CoWN2 [P63mc], no spin by r2SCAN → V/N 9.8 Å³ per atom
monoclinic (C4H8O2)(C2I2) [C2/m] by r2SCAN+D4 → V/N 13.1 Å³ per atom
orthorhombic K2PtAs2 [Cmcm] by r2SCAN+rVV10 → V/N 26.6 Å³ per atom
cubic Cs2KMoCl6 [Fm-3m] by r2SCAN+U+rVV10 → V/N 31.1 Å³ per atom
hexagonal SrCu2In3 [P6/mmm] by r2SCAN → V/N 21.9 Å³ per atom
MgHfN2 [I41/amd] by r2SCAN+rVV10 → V/N 11.1 Å³ per atom
monoclinic La11Co5Zn3 [Cm] by r2SCAN → V/N 26.2 Å³ per atom
orthorhombic Sr2Mn2BiAs3 [Imm2] by r2SCAN → V/N 25.0 Å³ per atom
trigonal LaAgHgAs2 [P3m1] by r2SCAN+rVV10 → V/N 24.0 Å³ per atom
tetragonal Ni3Al2Si5 [I4/mmm], NSP calculation by r2SCAN → V/N 13.2 Å³ per atom
YNi3Al2 [P6/mmm] by PBE → V/N 15.1 Å³ per atom
La2Fe2O3S2 [I4/mmm] by r2SCAN → V/N 16.2 Å³ per atom
monoclinic ordered PtI0.5Br1.5 [Cc] by HSE06+D3 → V/N 26.1 Å³ per atom
orthorhombic ZnAlPSe [Pbam] by r2SCAN → V/N 22.0 Å³ per atom
V3BeN [Cmcm] by r2SCAN → V/N 10.4 Å³ per atom
orthorhombic Sr4CoO5 [Pmmm] by r2SCAN → V/N 15.7 Å³ per atom
tetragonal RbEuCu2Se4 [P4mm] by r2SCAN → V/N 23.1 Å³ per atom
tetragonal RbAgS [P4/nmm] by r2SCAN → V/N 25.6 Å³ per atom
tetragonal KCuAlF6 [P-421m] by r2SCAN → V/N 13.0 Å³ per atom
tetragonal K2LiLaP2 [P-4m2] by r2SCAN → V/N 29.4 Å³ per atom
trigonal BiMnRuO6 [P312] by r2SCAN → V/N 12.2 Å³ per atom
MgFe2O4 [Cmcm] by r2SCAN+rVV10 → V/N 9.6 Å³ per atom; vs measured: MgFe2O4 (P4122): volume = 9.98 Å³/atom (diffraction)
orthorhombic LaFeC2 [Amm2] by r2SCAN → V/N 14.3 Å³ per atom
Li3Ca4Mg5 [P-6m2] by r2SCAN → V/N 28.3 Å³ per atom